Calculated properties

Formula & Space group & Method & Atomic volume [Å³/atom] & measured \\
\hline
PtNiAl2 & I4/mmm & r²SCAN & 13.2 & - \\
CoFe & R-3m & PET-OMat-S (machine-learned potential) & 11.3 & CoFe (Pm-3m): volume 11.66 Å³/atom (diffraction) \\